[vdW-DF3-opt2] YbAgGe (space group P-62m): lattice constant a = 7.073 Å, lattice constant c = 4.232 Å; vs expt.: a = 7.05, c = 4.14 Å (ZrNiAl type, 298 K)
[PBE0] CsYCdSe3 (space group Cmcm): lattice constant a = 4.279 Å, lattice constant b = 16.239 Å, lattice constant c = 11.170 Å; vs expt.: a = 4.239, b = 15.819, c = 11.064 Å (153 K, diffraction, on the paper's own axes)